First-principles data

Sr4SbCl5 [Immm] | PET-OMat-S (machine-learned potential) | isotropic shear modulus μ (Hill approximation): 12.27 GPa | aggregate Young's modulus Y (VRH): 31.70 GPa | Poisson's ratio (Hill): 0.292 | speed of sound (longitudinal, polycrystalline): 3.596 km s⁻¹ | shear sound speed (polycrystalline): 1.951 km s⁻¹ | elastic-constant Debye temperature TD: 201.1 K
tantalum tungsten vanadium carbide Ta2WVC4 [Amm2] | PET-OMat-S (machine-learned potential) | bulk modulus B: 294 GPa
intermetallic CaNiAg4 [P-6m2] | DFT (PBEsol) (remark: without LO-TO splitting) | highest phonon wavenumber at q = 0 (without LO–TO splitting): 246 cm^-1
scheelite-type yttrium vanadate | r2SCAN0 | volume: 11.6 A^3/atom [measured: YVO4 (I41/amd): volume = 13.28 Å³/atom (diffraction)]
indium aluminum phosphide InAl4P5 [Imm2], sheared by +2.25% between the [100] and [001] axes | MACE-MPA-0 (machine-learned potential) | ΔE vs. the undeformed cell: 1.970 meV per atom | shear component of the stress tensor: 1.286 GPa
intermetallic ScAgNiSn [F-43m] | DFT (PBEsol) | minimum optical phonon frequency ω_min at the Γ point (imaginary modes negative): 91.42 cm^-1 | λep: 0.439 | 300 K electron mean free path: 4.647 nm
CdGaAsO [R3m] | MACE-MPA-0 (machine-learned potential) | isotropic shear modulus μ (Hill approximation): 15.36 GPa | aggregate Young's modulus Y (VRH): 42.94 GPa | C11: 92.97 GPa | C12: 52.84 GPa | C13: 53.72 GPa | C33: 131.6 GPa
zinc hafnium oxide Zn6HfO8 [Fm-3m] | r2SCAN meta-GGA | minimum optical phonon frequency ω_min at the Γ point (imaginary modes negative): 46.13 cm^-1 | mean high-frequency relative permittivity: 4.526 | orientationally averaged refractive index in the long-wavelength limit: 2.127 | birefringence Δn (ne − no): 0.000